crystal & space group & system & functional & remark & result & measured \\
\hline
Cd25Fe2S27 & I4mm & middle pair & GGA-PBEsol & doubtful: the moment doesn't fit the electron count, so bands are partly filled on this k-mesh & net spin magnetization integrated over the cell 8.75 μ_B; largest local magnetic moment (spin contribution) 3.440 μ_B & - \\
trigonal SrRuFeO$_{6}$(11-20) slab & No. 149 & 10.1 Å film & HSE & - & surface energy σ 0.4 J/m2 & - \\
tetragonal CaIrNiP$_{2}$ & No. 119 & - & r²SCAN & - & N(E) within ~0.4 eV of E$_{F}$ 0.581 states/eV per atom & - \\
hexagonal Zr$_{6}$FeAl$_{2}$ & No. 189 & - & HSE & - & N(E) within ~0.4 eV of E$_{F}$ 0.779 states/eV per atom & - \\
tetragonal Mg$_{2}$AgGaSe$_{4}$ & No. 121 & - & r²SCAN & - & formation energy -1.0 eV per atom & - \\
trigonal ordered GaP$_{0.25}$As$_{0.75}$ & No. 156 & - & r²SCAN & - & calculated largest energy gap near the Fermi level 0.959 eV; calculated highest occupied to lowest unoccupied eigenvalue gap 0.959 eV & GaP0.25As0.75 (alloy, F-43m): band gap 1.72 eV (film, photoluminescence) \\
Fe2O3 & R-3c & P substituting for O, 1 in 24 & HISS & doubtful: the cells may be in different spin or electronic states, so their differences needn't come from the stated change & net spin magnetization integrated over the cell 57 μ_B & - \\
hexagonal NbAu$_{2}$ & No. 191 & indium replacing niobium, 1 in 9 & optB88-vdW & - & N(E) within ~0.4 eV of E$_{F}$ 0.464 states/eV per atom & - \\
cubic Mo$_{12}$Sn$_{3}$Pb & No. 202 & - & PET-OMat-S (machine-learned potential) & - & mean atomic volume 17 Å³ per atom & - \\
triclinic Rb$_{4}$CuSi$_{2}$O$_{7}$ & No. 2 & neutral vacant oxygen site (site 3 of 4), 28-atom cell & HSE & - & calculated largest energy gap near the Fermi level 2.047 eV; calculated highest occupied to lowest unoccupied eigenvalue gap 2.047 eV; net spin magnetization integrated over the cell 2 μ_B; largest local magnetic moment (spin contribution) 0.693 μ_B & - \\
tetragonal Y$_{2}$BiPS$_{2}$ & No. 115 & - & r²SCAN & doubtful & N(E) within ~0.4 eV of E$_{F}$ 0.046 states/eV per atom; enthalpy of mixing ΔH$_{mix}$ from the P4/nmm end members YBiS and YPS -41.83 meV atom⁻¹ & - \\
orthorhombic FeCoNi$_{4}$ & No. 25 & - & r²SCAN & - & mean atomic volume 11 Å³ per atom & - \\
hexagonal ordered InSe$_{0.5}$S$_{0.5}$ & No. 186 & tin replacing indium (site 1 of 4), 1 in 24 & rVV10 & doubtful & energy of substitution 1.0 eV & - \\
orthorhombic ScRhAs & No. 62 & - & SG4 & doubtful: it includes the strain energy of another functional's geometry & formation energy -1.2 eV per atom & - \\
Ti3AuAl2 & P4/mmm & - & EAM (force field) & - & elastic stiffness coefficient c$_{44}$ 27.60 GPa; ν$_{VRH}$ 0.358; longitudinal sound velocity v$_{l}$ (polycrystalline) 3.893 km s⁻¹; polycrystalline shear wave velocity 1.829 km s⁻¹; Debye temperature Θ$_{D}$ from the average sound velocity 235.1 K & - \\
In2GaAl2P3Sb2 & C2 & - & SevenNet-0+D3(BJ) (machine-learned potential) & - & longitudinal sound velocity v$_{l}$ (polycrystalline) 4.448 km s⁻¹; polycrystalline shear wave velocity 2.181 km s⁻¹; Debye temperature Θ$_{D}$ from the average sound velocity 248.1 K & - \\
elpasolite-type K2LiFeF6 & Fm-3m & - & r2SCAN+rVV10 & - & largest local magnetic moment (spin contribution) 4.158 μ_B & - \\
cubic ZrCu$_{2}$Zn & No. 225 & neutral zirconium antisite on the zinc site, 32-atom cell & DFT-LDA & - & N(E) within ~0.4 eV of E$_{F}$ 0.515 states/eV per atom & - \\
orthorhombic MgNiIn(100) slab & No. 62 & 17.0 Å film & DFT-LDA & - & WF 3.9 eV & - \\
L21 TaNi$_{2}$Ga(110) slab & - & 8.4 Å film & r²SCAN & - & surface energy σ 2.1 J/m2 & - \\
tetragonal BaZnSe$_{2}$(101) slab & No. 84 & 12.8 Å film & PET-OMat-S (machine-learned potential) & - & surface energy σ 0.3 J/m2 & - \\
monoclinic Sb$_{2}$SSe$_{2}$ & No. 12 & - & rev-vdW-DF2 & - & spectral reflectance at 589 nm 60.59 %; 589 nm refractive index 5.507; extinction coefficient at 589 nm 3.682; 193 nm refractive index 0.929; extinction coefficient at 193 nm 1.386 & - \\
monoclinic La$_{2}$Al$_{2}$SiGeO$_{10}$ & No. 5 & - & r²SCAN & - & mean atomic volume 12 Å³ per atom & - \\
hexagonal Ca$_{3}$FeN$_{3}$ & No. 176 & neutral vacant nitrogen site, 28-atom cell, from the pure elements & r2SCAN+rVV10 & - & formation enthalpy 2.7 eV & - \\